First-principles data

At the BEEF-vdW level, Hg2Pb5S4Se3 (R3m) shows a hole mass (harmonic mean over directions) of 0.511 m_e.
According to PBEsol+D3(BJ), Mg3HgSe4 (P-43m) ((111) biaxial strain, ε = +2.4%) has an energy relative to the unstrained cell of 7.345 meV/atom and a mean in-plane stress, positive in tension of 1.816 GPa.
According to HSE06, Sc2InAlN4 (R-3m) (+1% uniaxial strain along [0001]) has a calculated band gap of 2.61 eV.
According to optB88-vdW, rhombohedral perovskite LaCoO3 (remark: doubtful: it includes the strain energy of another functional's geometry) has a formation energy of -2.60 eV/atom. When LaCoO3 (R-3c) is measured, the formation enthalpy is -1232 kJ/mol (powder, 298.15 K, acid solution calorimetry).
According to LDA, SnSi4C5 (I-4m2) has a calculated smallest direct gap of 1.187 eV.
At the HSE06 level, ScNiC2 (Amm2) shows a bulk modulus of 185 GPa.
According to r²SCAN, Rb2SrCd2S4 (C2/m) has a lattice constant a of 16.24 Å, a lattice constant b of 4.267 Å, a lattice constant c of 7.997 Å, a density of 3.895 g/cm³, a mean distance to the nearest neighbour of 2.777 Å and a β of the conventional cell of 109.7 °.
According to HSE06, Sn3PbSi2 (Imm2) (remark: without LO-TO splitting) has a highest zone-center phonon frequency of 332 cm-1.
According to r²SCAN, HgBe3S2Se2 (Pmm2) has a lattice constant a of 3.646 Å, a lattice constant b of 3.680 Å, a lattice constant c of 10.90 Å, a density of 5.102 g/cm³, a mean distance to the nearest neighbour of 2.221 Å and a shortest distance from Se to its first shell of neighbours of 2.223 Å.
According to HSE06, MoRuIrO6 (P3m1) ((0001) biaxial strain, ε = +0.5%) has a calculated band gap of 0.00 eV.
At the PET-MAD-S 1.6 (machine-learned potential) level, WRu2Cu (Pmmm) shows a lowest optical phonon at the zone centre (negative if imaginary) of 66.27 cm⁻¹.
At the r²SCAN level, HfZr2TiO8 (Cmm2) (remark: without LO-TO splitting) shows a highest zone-center phonon frequency of 798 cm-1.
At the WC level, NiAg8 (I4/mmm) shows a density of states within about 0.2 eV of the Fermi level of 0.341 states/eV per atom.
According to r²SCAN, InNiSb (F-43m) has a formation energy of -0.18 eV/atom.
According to PET-OMat-S (machine-learned potential), CaMgIn (P4/nmm) has a lowest optical phonon at the zone centre (negative if imaginary) of 69.17 cm⁻¹.
According to LDA, ScTaO4 (I-4m2) has an elastic Debye temperature of 430.5 K.